Simulation summary

Q: What does r2SCAN give for ScTi2N3 (space group Immm, #71)?
A: The electrical resistivity along the a axis at 300 K is 17 μΩ-cm, the ρ (I ∥ b) at 300 K is 18 μΩ-cm and the resistivity ρc at T = 300 K is 22 μΩ-cm.

Q: What does r2SCAN give for Sc2Ga2Te (space group R-3m, #166)?
A: The electrical resistivity along the a axis at 300 K is 22 μΩ-cm and the resistivity ρc at T = 300 K is 28 μΩ-cm.

Q: What does r2SCAN give for BaZnSn (space group P63/mmc, #194)?
A: The electrical resistivity along the a axis at 300 K is 58 μΩ-cm and the resistivity ρc at T = 300 K is 200 μΩ-cm.

Task: estimate the r2SCAN result for Zr3Al2 (space group P42/mnm, #136).
Answer: electrical resistivity along the a axis at 300 K 180 μΩ-cm and resistivity ρc at T = 300 K 69 μΩ-cm
Experiment gives it a resistivity of 85 μΩ cm (293 K).

Q: What does r2SCAN give for Hf2Ni (space group I4/mcm, #140)?
A: The electrical resistivity along the a axis at 300 K is 130 μΩ-cm and the resistivity ρc at T = 300 K is 87 μΩ-cm.

Task: estimate the r2SCAN result for YV6Ge6 (space group P6/mmm, #191).
Answer: electrical resistivity along the a axis at 300 K 26 μΩ-cm and resistivity ρc at T = 300 K 100 μΩ-cm

Q: What does r2SCAN give for Sc5Si3 (space group P63/mcm)?
A: The electrical resistivity along the a axis at 300 K is 87 μΩ-cm and the resistivity ρc at T = 300 K is 110 μΩ-cm.
When it is measured, the resistivity is 143 μΩ cm (293 K).

Task: estimate the r2SCAN result for SmCuSn (space group P63mc).
Answer: electrical resistivity along the a axis at 300 K 26 μΩ-cm and resistivity ρc at T = 300 K 80 μΩ-cm

Task: estimate the PBEsol + SOC result for SrAuAl6 (space group P4/mmm, #123).
Answer: electrical resistivity along the a axis at 300 K 14 μΩ-cm and resistivity ρc at T = 300 K 23 μΩ-cm

Task: estimate the PBEsol result for Co3Pd (space group P63/mmc, #194).
Answer: electrical resistivity along the a axis at 300 K 2.6 μΩ-cm and resistivity ρc at T = 300 K 3.1 μΩ-cm

Q: What does r2SCAN give for C54 TiGe2 (space group Fddd)?
A: The electrical resistivity along the a axis at 300 K is 13 μΩ-cm, the ρ (I ∥ b) at 300 K is 16 μΩ-cm and the resistivity ρc at T = 300 K is 14 μΩ-cm.
In the lab, TiGe2 (Fddd) shows a resistivity of 20 μΩ cm.

Task: estimate the PBEsol + SOC result for LaPtGe2 (space group Cmcm, #63).
Answer: electrical resistivity along the a axis at 300 K 27 μΩ-cm, ρ (I ∥ b) at 300 K 80 μΩ-cm and resistivity ρc at T = 300 K 31 μΩ-cm

Q: What does PBEsol give for FeCuSb (space group P4/nmm, #129)?
A: The electrical resistivity along the a axis at 300 K is 20 μΩ-cm and the resistivity ρc at T = 300 K is 23 μΩ-cm.

Task: estimate the r2SCAN result for PtTe (space group R-3m, #166).
Answer: electrical resistivity along the a axis at 300 K 11 μΩ-cm and resistivity ρc at T = 300 K 24 μΩ-cm

Task: estimate the r2SCAN result for Ir5Sn7 (space group I4mm).
Answer: electrical resistivity along the a axis at 300 K 55 μΩ-cm and resistivity ρc at T = 300 K 95 μΩ-cm

Task: estimate the PBEsol result for MnCo4Ga3 (space group Pmmm, #47).
Answer: electrical resistivity along the a axis at 300 K 16 μΩ-cm, ρ (I ∥ b) at 300 K 19 μΩ-cm and resistivity ρc at T = 300 K 26 μΩ-cm

Q: What does PBEsol + SOC give for Ta2Si (space group I4/mcm, #140)?
A: The electrical resistivity along the a axis at 300 K is 48 μΩ-cm and the resistivity ρc at T = 300 K is 31 μΩ-cm.
In the lab, Ta2Si (I4/mcm) shows a resistivity of 124 μΩ cm (293 K) and a resistivity of 124 μΩ cm (C16).

Q: What does r2SCAN give for BaGe6 (space group Cmcm, #63)?
A: The electrical resistivity along the a axis at 300 K is 16 μΩ-cm, the ρ (I ∥ b) at 300 K is 220 μΩ-cm and the resistivity ρc at T = 300 K is 250 μΩ-cm.

Task: estimate the r2SCAN result for Y3HfN4 (space group Cmmm, #65).
Answer: electrical resistivity along the a axis at 300 K 15 μΩ-cm, ρ (I ∥ b) at 300 K 16 μΩ-cm and resistivity ρc at T = 300 K 15 μΩ-cm

Q: What does r2SCAN give for Zr6GaBi2 (space group P-62m, #189)?
A: The electrical resistivity along the a axis at 300 K is 120 μΩ-cm and the resistivity ρc at T = 300 K is 28 μΩ-cm.

Task: estimate the r2SCAN result for La7Pd3 (space group P63mc).
Answer: electrical resistivity along the a axis at 300 K 390 μΩ-cm and resistivity ρc at T = 300 K 220 μΩ-cm
In the lab, La7Pd3 (P63mc) shows a resistivity of 201.1 μΩ cm (hexagonal Th7Fe3-type, 300 K, electrical transport).

Q: What does PBEsol + SOC give for CaRhSn2 (space group Cmcm)?
A: The electrical resistivity along the a axis at 300 K is 15 μΩ-cm, the ρ (I ∥ b) at 300 K is 27 μΩ-cm and the resistivity ρc at T = 300 K is 23 μΩ-cm.

Task: estimate the PBEsol result for Mg2Ru5B4 (space group Pbam, #55).
Answer: electrical resistivity along the a axis at 300 K 57 μΩ-cm, ρ (I ∥ b) at 300 K 38 μΩ-cm and resistivity ρc at T = 300 K 17 μΩ-cm

Q: What does r2SCAN give for CaPdCd (space group Pnma, #62)?
A: The electrical resistivity along the a axis at 300 K is 12 μΩ-cm, the ρ (I ∥ b) at 300 K is 9.4 μΩ-cm and the resistivity ρc at T = 300 K is 11 μΩ-cm.

Q: What does r2SCAN give for La3Pd3Ge (space group Imm2, #44)?
A: The electrical resistivity along the a axis at 300 K is 61 μΩ-cm, the ρ (I ∥ b) at 300 K is 60 μΩ-cm and the resistivity ρc at T = 300 K is 130 μΩ-cm.

Task: estimate the r2SCAN result for Zr3NiN (space group Cmcm, #63).
Answer: electrical resistivity along the a axis at 300 K 28 μΩ-cm, ρ (I ∥ b) at 300 K 34 μΩ-cm and resistivity ρc at T = 300 K 42 μΩ-cm

Task: estimate the PBEsol result for FePt2 (space group I4/mmm, #139).
Answer: electrical resistivity along the a axis at 300 K 3.9 μΩ-cm and resistivity ρc at T = 300 K 5.3 μΩ-cm

Q: What does PBEsol give for hexagonal Fe3Sn?
A: The electrical resistivity along the a axis at 300 K is 30 μΩ-cm and the resistivity ρc at T = 300 K is 13 μΩ-cm.

Task: estimate the r2SCAN result for Ti2NbSi2 (space group P4/mbm, #127).
Answer: electrical resistivity along the a axis at 300 K 22 μΩ-cm and resistivity ρc at T = 300 K 15 μΩ-cm

Q: What does r2SCAN give for ErZnGa (space group P63mc, #186)?
A: The electrical resistivity along the a axis at 300 K is 13 μΩ-cm and the resistivity ρc at T = 300 K is 50 μΩ-cm.

Q: What does r2SCAN give for Zr6CuTe2 (space group P-62m, #189)?
A: The electrical resistivity along the a axis at 300 K is 260 μΩ-cm and the resistivity ρc at T = 300 K is 23 μΩ-cm.

Task: estimate the PBEsol result for Fe6Si (space group R-3m, #166).
Answer: electrical resistivity along the a axis at 300 K 20 μΩ-cm and resistivity ρc at T = 300 K 58 μΩ-cm